* CaNi3Al2 [P6/mmm], under 8 GPa pressure: SevenNet-l3i5 (machine-learned potential) (remark: without LO-TO splitting) top zone-centre optical mode 438 cm-1
* Sr4B2O6BrCl [P3m1]: DFT-PBEsol (remark: without LO-TO splitting) top zone-centre optical mode 1242 cm-1
* Sr2BiSbO6 [R-3]: DFT-r2SCAN (remark: without LO-TO splitting) top zone-centre optical mode 684 cm-1
* Hf5Pd [P4/mmm]: DFT-PBEsol (remark: without LO-TO splitting) top zone-centre optical mode 145 cm-1
* ordered AlAs0.25P0.75 [Pmm2]: DFT-PBEsol (remark: without LO-TO splitting) top zone-centre optical mode 434 cm-1
* trigonal selenium [P3_121]: HSE06+D3 (remark: without LO-TO splitting) top zone-centre optical mode 265 cm-1; vs experiment: highest zone-centre phonon = 29.5 meV (trigonal, A1 mode, Raman)
* LaTi2Si2N [I4/mmm]: SevenNet-l3i5 (machine-learned potential) (remark: without LO-TO splitting) top zone-centre optical mode 865 cm-1
* BaSbO3 [C2/m], with the lattice vectors of BaBiO3: MACE-MPA-0 (machine-learned potential) (remark: without LO-TO splitting) top zone-centre optical mode 553 cm-1; vs experiment: unstrained BaSbO3 (breathing-distorted cubic perovskite, Fm-3m): highest zone-centre phonon = 672 cm⁻¹ (powder, Raman scattering)
* Zr3VC4 [Cmmm]: DFT-HSE06 (remark: without LO-TO splitting) top zone-centre optical mode 758 cm-1
* KLiCu2Br4 [I222], +1% uniaxial deformation along [010], cell otherwise fixed: DFT-r2SCAN (remark: without LO-TO splitting) top zone-centre optical mode 301 cm-1
* CdS (cadmium sulphide) [R3m]: DFT-r2SCAN (remark: without LO-TO splitting) top zone-centre optical mode 296 cm-1; vs experiment: CdS (F-43m): highest zone-centre phonon = 246 cm⁻¹ (film, 4.1 nm, 100 K, in situ resonant Raman)
* BaLa [P-6m2]: BLYP (remark: without LO-TO splitting) top zone-centre optical mode 92 cm-1
* Sr2Li2SiGe [P4mm]: DFT-PBEsol (remark: without LO-TO splitting) top zone-centre optical mode 372 cm-1
* 10H-SiC [P3m1], +1% biaxial strain in the (10-10) plane, other dimensions held: DFT-r2SCAN (remark: without LO-TO splitting) top zone-centre optical mode 941 cm-1; vs experiment: unstrained SiC (3-layer polytype, F-43m): highest zone-centre phonon = 795 cm⁻¹ (Raman)
* SrIrZn2 [R3m], under biaxial strain of -4.5% in the (0001) plane: HSE12s (remark: without LO-TO splitting) top zone-centre optical mode 273 cm-1
* KSiO2H [Cmcm], with the lattice vectors of KCO2H: DFT-r2SCAN (remark: without LO-TO splitting) top zone-centre optical mode 2409 cm-1